Calculated properties

ordered MgSe0.5Te0.5 in I-42d, no. 122, at p = 3 GPa by DD-RSH-CAM → calculated direct band gap 3.942 eV
Al2AsPSe8 in C2, no. 5 by DFT (LDA) → calculated direct band gap 0.623 eV
BaV2O6 in C2/m by SCAN0 → calculated direct band gap 5.462 eV
MgTe in P-3m1, no. 164 by GW (G0W0 from PBE) → calculated direct band gap 3.161 eV [experiment: MgTe (zincblende, F-43m): band gap 3.4 eV (direct, low temperature)]
CaLu2O4 in Cmcm by DFT-PBEsol → calculated direct band gap 3.096 eV
Ba2In2O5 in P21/c, no. 14 by DFT-PBEsol → calculated direct band gap 2.040 eV [experiment: Ba2In2O5 (Ima2): optical gap 2.94 eV (at an unstated temperature, by diffuse reflectance spectroscopy, on a polycrystal)]
Sc3YAlN5 in I4mm, no. 107 by DFT-r2SCAN → calculated direct band gap 0.530 eV
wurtzite-derived Mg2PN3, +1% uniaxial deformation along [001] by SOGGA11-X → calculated direct band gap 8.066 eV
Al6NP5 in Pmm2, no. 25 by B3PW91 → calculated direct band gap 1.691 eV
SrCaS2 in R-3m by DFT-PBEsol → calculated direct band gap 2.852 eV
B2NP in P-4m2, no. 115, at p = 2 GPa by vdW-DF3-opt2 → calculated direct band gap 0.499 eV
ordered Mg0.5Zn0.5S0.75Se0.25 in P3m1, no. 156 by HSE12s → calculated direct band gap 3.086 eV